DFT results

According to LDA (VWN), a sheet of SnVS4 has a magnetization M of 0.06 μB per atom.
At the LDA level, VMn2Al in Pm-3m (remark: doubtful) shows a magnetization M of 0.48 μB per atom. Measurements on VMn2Al (Fm-3m) find a net moment of 0.485 μB/atom (at 5 K, by magnetisation measurements).
According to vdW-DF-cx, ZnGeO2 in Cmc2_1, No. 36 has a calculated direct band gap of 2.034 eV.
According to PBEsol, Mg3PAs in Pmm2, No. 25 ((010) biaxial strain, ε = +1.5%) (remark: doubtful) has a static dielectric constant ε0 of 13.7.
According to r2SCAN, Ag2VO2F in P-1, No. 2 has a largest atomic spin magnetic moment of 1.790 μ_B.
At the PBEsol level, AuAl in Fd-3m, No. 227 shows a lowest q = 0 optical phonon frequency ν_opt (minus sign if imaginary) of 67.39 1/cm.
According to LDA+U, MnNi3F8 in P2/m (-2.4% biaxial strain in the (001) plane, other dimensions held) has a largest atomic spin magnetic moment of 4.598 μ_B.
At the rev-vdW-DF2 level, Ga3Al3N4Sb2 in P3m1, No. 156 shows a cell length a of 3.136 Å, a cell length c of 22.15 Å, a density ρ of 5.189 g/cm³, a ⟨dNN⟩ of 2.155 Å, a d_min(Sb–first shell) of 2.763 Å and a maximum distance from Sb to its first-shell neighbors of 3.449 Å.
At the PBE level, β-gallium oxide in C2/m, No. 12 (-1% [010] uniaxial strain) shows an atomic volume of 11.0 Å3/atom. Experiment gives unstrained Ga2O3 (C2/m) a volume of 10.44 Å³/atom (273 K, diffraction).
According to PBEsol, YSc2AlN4 in C2, No. 5 ((100) biaxial strain, ε = +0.75%) (remark: doubtful: the gap is so narrow that the bands may be inverted) has a hole conductivity effective mass (directional harmonic mean) of 0.334 m_0.
According to PET-MAD-S 1.6 (machine-learned potential), Ge3Sn3N8 in Pm, No. 6 has a lowest q = 0 optical phonon frequency ν_opt (minus sign if imaginary) of 67.26 1/cm.
According to PBE, rocksalt tin monophosphide in Fm-3m, No. 225 has a density ρ of 5.691 g/cm³, a ⟨dNN⟩ of 2.795 Å, a cell length a of 5.590 Å and a mean bond length between the P site and its 6 nearest neighbours of 2.795 Å. In experiments on SnP (Fm-3m), the density is 5.86 g/cm³ (NaCl type, high-pressure phase quenched to ambient, powder X-ray diffraction) and a = 5.536 Å (NaCl type).
At the SevenNet-l3i5+D3(BJ) (machine-learned potential) level, SnGeSi2O8 in Pm, No. 6 (ε_biax = +1.5% in the (001) plane, all other strains zero) shows an elastic strain energy of 7.309 meV/atom and a direction-averaged in-plane stress σip (positive for tension) of 8.136 GPa.
According to PBEsol, ZrTiPd2Si4 in Pm has an E_f of -0.58 eV atom⁻¹.
According to PBE+D3, rocksalt sodium chloride in Fm-3m, No. 225 (under uniaxial strain of +3% in the [111] direction, other dimensions fixed) has a lowest q = 0 optical phonon frequency ν_opt (minus sign if imaginary) of 136.4 1/cm, a mean electronic dielectric constant ε∞ of 2.477, a directionally averaged long-wavelength refractive index of 1.574 and a Δn (ne − no) of 0.000. Experiment gives unstrained NaCl (Fm-3m) a refractive index of 1.54 (visible). Experiment gives unstrained NaCl (rocksalt, Fm-3m) an electronic permittivity of 2.33 (long-wavelength electronic).
According to revTPSS, PbSi2CGe2 in P3m1 (on the lattice of HfSi2CGe2) has a calculated energy gap of 0.00 eV.
According to PET-OMat-S (machine-learned potential), GaAlAsSb in Pm, No. 6 has an E_f of -0.25 eV atom⁻¹.
At the r2SCAN level, YAu2Tl in Fm-3m, No. 225 (remark: without LO-TO splitting) shows a maximum zone-center phonon frequency (no LO-TO splitting) of 123 1/cm.
At the LDA level, antiperovskite Ti3AlN (+3% [110] uniaxial strain) shows a lowest q = 0 optical phonon frequency ν_opt (minus sign if imaginary) of 174.8 1/cm.
According to LDA (VWN), CuSb2Au in Cmmm, No. 65 (fixed AgSb2Au cell) has a DOS within ~0.2 eV of EF of 0.407 states/eV per atom and an average band velocity magnitude at EF of 11.52 10⁵ m/s.
At the SevenNet-0 (machine-learned potential) level, Al4P3As in Cm, No. 8 shows an atomic volume of 21.5 Å3/atom.
According to PET-OMAD-S (machine-learned potential), MgZr2N3I in P4/mmm, No. 123 has an E_f of -1.39 eV atom⁻¹.
At the PBEsol level, CsGeI3 (cesium germanium iodide) in R3m, No. 160 ((11-20) biaxial strain, ε = +1%) shows a lowest q = 0 optical phonon frequency ν_opt (minus sign if imaginary) of 19.05 1/cm.
At the PBE level, BaMnCoAs2 in I-4m2 (remark: doubtful) shows an atomic volume of 20.8 Å3/atom.
At the SevenNet-l3i5 (machine-learned potential) level, LiBSiSe4 in I-4 (remark: without LO-TO splitting) shows a maximum zone-center phonon frequency (no LO-TO splitting) of 585 1/cm.
According to PBE, FeAl2F9 in P-3m1, No. 164 ((0001) biaxial strain, ε = -2%) has a largest atomic spin magnetic moment of 4.186 μ_B and a direction-averaged in-plane stress σip (positive for tension) of -3.293 GPa.
At the r2SCAN level, NaMn2InTe4 in I-42m (+4.5% uniaxial strain along [110], other dimensions held) shows a largest atomic spin magnetic moment of 4.366 μ_B.
According to PBE, Co3PtSi8 in Cmmm, No. 65 (at p = 4 GPa) has an atomic volume of 13.3 Å3/atom.
According to PET-OMAD-S (machine-learned potential), LuGaO3 in P6_3/mmc, No. 194 ((0001) biaxial strain, ε = -0.5%) has an atomic volume of 11.9 Å3/atom.
According to PBE, Ba2TiSnO6 in Pmm2 (+1.5% uniaxial strain along [001]) has a maximum distance from O to its first-shell neighbors of 2.131 Å and an average lateral strain of -0.322 %.
According to PBEsol, InAlAs2 in F-43m, No. 216 has a hole conductivity effective mass (directional harmonic mean) of 0.117 m_0.
According to GW (G0W0@PBE), antifluorite sodium selenide (-2% [001] uniaxial strain) has a calculated direct band gap of 3.473 eV.